## CsMn2Be2As3 (P4mm)
DFT-r2SCAN results
largest atomic moment: 3.85 μB
magnetisation: 0.00 T
lead of parallel spins over the best other order: -441 meV per magnetic atom

## CuBe2GaTe4 (I-42m)
r²SCAN+rVV10 results
volume: 25 Å³ per atom

## Ni2CoSe4 (No. 227)
DFT-r2SCAN results
volume: 18 Å³ per atom

## KLuHgF6 (No. 174)
DFT-r2SCAN results
density: 7.51 g/cm³

## Na8Li3Au5O8 (No. 38)
r²SCANh results
net magnetic moment: 0.0 μB per atom

## SnO2 (Imm2)
DFT-HSE06 results
calculated least direct gap: 2.24 eV
density: 7.00 g/cm³
energy above competing phases: 143 meV/atom
lab value: SnO2 (P42/mnm): band gap = 3.6 eV (0 K); SnO2 (tetragonal, hexagonal or orthorhombic): density = 6.95 g/cm³

## Li2MgSn (No. 216)
the RPA on formation and cohesion (on PBEsol's orbitals) results
remark: from white Sn
formation energy by the RPA: -0.41 eV per atom

## copper chromium disulfide (No. 160)
r²SCAN+rVV10 results
volume: 16 Å³ per atom
lab value: volume = 16.35 Å³/atom (diffraction)

## niobium(IV) oxide (No. 194)
DFT-r2SCAN results
density: 5.44 g/cm³
cohesive energy: 6.47 eV/atom
states at Fermi level: 0.45 per eV per atom
lab value: NbO2 (tetragonal, I41/a): density = 5.9 g/cm³ (theoretical density), cohesive energy = 6.9272 eV per atom (0 K)

## BaPbF4 (No. 141)
DFT-r2SCAN results
density: 6.29 g/cm³
energy above competing phases: 5 meV/atom
cohesive energy: 4.76 eV/atom

## Sr2FeInO5 (Ima2)
r²SCANh results
largest atomic moment: 3.68 μB
magnetisation: 0.00 T
lead of parallel spins over the best other order: -129 meV per magnetic atom

## TiPdSn (No. 194)
DFT-r2SCAN results
states at Fermi level: 0.57 per eV per atom

## BaBOF3 (P41212)
DFT-r2SCAN results
formation energy: -3.6 eV per atom

## HgHfSe2 (No. 166)
DFT-r2SCAN results
formation energy: -1.1 eV per atom

## K6Pr4Bi5 (No. 164)
the learned potential PET-OMat, at its own relaxed structure and not DFT's results
volume in a learned potential, at its own relaxed structure: 48.76 Å³ per atom
formation energy in a learned potential, at its own relaxed structures: -0.503 eV per atom
energy above rivals in a learned potential, at its own relaxed structures: 95 meV per atom

## LiLu5Ti2O12 (No. 2)
r²SCANh results
calculated least direct gap: 4.64 eV
density: 8.47 g/cm³